Computed values

Compound & Space group & Case & Functional & Remark & Result & measured \\
\hline
Ga₂AlTe₄ & Aem2, orthorhombic & - & DFT-PBEsol & - & volume 30.8 Å³ per atom & - \\
MnPt₂Se₆ & C2/m, monoclinic & spins alternating (001) planes & hybrid DFT (HSE06) & - & calculated band gap 0.38 eV & - \\
MgB₂GeO₆ & R-3, rhombohedral & at 4 GPa & DD-PBE0 & - & onset of strong absorption (10 per μm) 9.207 eV; reflectance at 589 nm 6.189 %; refractive index at 589 nm 1.662; extinction coefficient at 589 nm 0.000; refractive index at 193 nm 1.777; extinction coefficient at 193 nm 0.000 & - \\
ordered Ba₀.₅Sr₀.₅NbO₃ & Fm-3m, cubic & - & MACE-MPA-0 (machine-learned potential) & - & bulk modulus 163 GPa & - \\
Au₃Mg & I4/mmm, tetragonal & +2% uniaxial strain along [001], other dimensions held & hybrid DFT (HSE06) & - & calculated band gap 0.00 eV & - \\
Ir₃B₂ & Imma, orthorhombic & -1.5% uniaxial strain along [001] & DFT (r2SCAN) & - & lattice constant a 2.856 Å; lattice constant b 5.737 Å; lattice constant c 14.30 Å; density 16.96 g/cm³; mean distance to the nearest neighbour 2.110 Å; shortest distance from Ir to its first shell of neighbours 2.060 Å & - \\
Ta₄IrRhCo₂ & Amm2, orthorhombic & on the lattice of Zr4IrRhCo2 & DFT-PBEsol & - & net magnetic moment 0.34 μB per atom & - \\
WSSe & P3m1, trigonal & P3m1 order with 33% unlike pairs & GAM & doubtful: it includes the strain energy of another functional's geometry & formation energy -0.23 eV per atom & - \\
Cr₃Rh₁₃ & Amm2, orthorhombic & - & WC & - & density of states within about 0.4 eV of the Fermi level 1.149 states/eV per atom; spin polarisation near the Fermi level 11.48 %; largest spin moment on one atom 1.559 μB & - \\
Cs₆OSe₂ & P-3m1, trigonal & at 0.5 GPa & hybrid DFT (HSE06) & - & calculated smallest direct gap 2.968 eV; median energy of the optical transitions 6.635 eV & - \\
Sr₂ZrPdO₆ & Fm-3m, cubic & - & PBEsol+DMFT & - & largest lasting moment of a d shell in the paramagnet 0.000 μB; largest instantaneous moment of a d shell 1.094 μB & - \\
La₃YLu₂O₉ & P3m1, trigonal & - & PBE0 & - & calculated smallest direct gap 6.295 eV & - \\
LiBrF₆ & R-3m, rhombohedral & - & DFT-PBEsol & - & lowest optical phonon at the zone centre (negative if imaginary) -217.5 cm⁻¹; mean electronic relative permittivity 2.360; long-wavelength refractive index (mean over directions) 1.536; birefringence (extraordinary less ordinary index) -0.015 & - \\
Al4W2Mo3 & P-3m1 & - & rSCAN & - & density of states within about 0.2 eV of the Fermi level 0.843 states/eV per atom & - \\
trizinc diantimonide (Zn₃Sb₂) & P-3m1, trigonal & - & OFR2 & doubtful: it includes the strain energy of another functional's geometry & formation energy 0.05 eV per atom & Zn3Sb2 (phase not stated): formation enthalpy = -30.5 kJ/mol, or -0.0632 eV/atom (298 K) \\
Cs₂GaH₄F & P4/mmm, tetragonal & - & hybrid DFT (HSE06) & - & formation energy -0.68 eV per atom & - \\
CaBi₂TiO₆ & R3, rhombohedral & - & G0W0+BSE & - & binding energy of the lowest direct exciton 0.512 eV; energy of the lowest bright exciton 3.868 eV; onset of strong absorption (10 per μm) 3.723 eV; reflectance at 589 nm 20.03 %; refractive index at 589 nm 2.620 & - \\
ordered Al₀.₅Ga₀.₅NbO₄ & Cm, monoclinic & -0.5% uniaxial strain along [001] & DFT-PBEsol & - & calculated smallest direct gap 3.793 eV & - \\
Nb₃Te₂ & I4/mmm, tetragonal & +1.5% uniaxial strain along [110], other dimensions held & rev-vdW-DF2 & - & density of states within about 0.2 eV of the Fermi level 0.525 states/eV per atom; energy relative to the unstrained cell 2.947 meV/atom; uniaxial stress, positive in tension 3.026 GPa & - \\
CdLa2MnO6 & R-3 & - & MACE-MPA-0 (machine-learned potential) & - & volume 13.3 Å³ per atom & - \\
BeCdGeO4 & I-4 & - & DFT (r2SCAN) & - & formation energy -2.04 eV per atom & - \\
SrHfTeO₆ & P312, trigonal & - & DFT (r2SCAN) & - & bulk modulus 99 GPa & - \\
ScPt₆Ag & P4/mmm, tetragonal & +0.8% biaxial strain in the (001) plane & MACE-MPA-0 (machine-learned potential) & - & volume 16.2 Å³ per atom & - \\
In₃AuAl₃Ge₂ & P-62m, hexagonal & - & r2SCAN+SOC & doubtful & density of states within about 0.2 eV of the Fermi level 0.325 states/eV per atom & - \\
BeCu₂PbTe₄ & P1, triclinic & - & hybrid DFT (HSE06) & - & calculated band gap 0.00 eV & - \\
ordered K₁.₅Na₀.₅AuAs & Pm, monoclinic & at 4 GPa & B3LYP & - & calculated band gap 1.86 eV & - \\
Lu2AlNbO7 & Cm & +1.6% biaxial strain in the (001) plane & DFT (r2SCAN) & doubtful & mean electron effective mass 2.74 electron masses & - \\
Ni₂In & Cmcm, orthorhombic & - & hybrid DFT (HSE06) & - & calculated band gap 0.00 eV & - \\
Te & Pm-3m & at 1.5 GPa & PET-OMAD-S (machine-learned potential) & - & volume 30.3 Å³ per atom & Te (P3221) at ambient pressure: volume = 33.77 Å³/atom (diffraction) \\
Sn3NO4F3 & R3 & - & SCAN+rVV10 & doubtful: it includes the strain energy of another functional's geometry & formation energy -1.39 eV per atom & - \\
ordered TlGaS₁.₅Se₀.₅ & R3m, rhombohedral & - & HSE06+D3(BJ) & - & calculated smallest direct gap 0.867 eV; hole mass (harmonic mean over directions) 0.224 m_e & - \\
Pd₃Ni₃GeSi₅ & P4mm, tetragonal & -3.6% uniaxial strain along [110] & HSE12s & - & calculated band gap 0.00 eV & - \\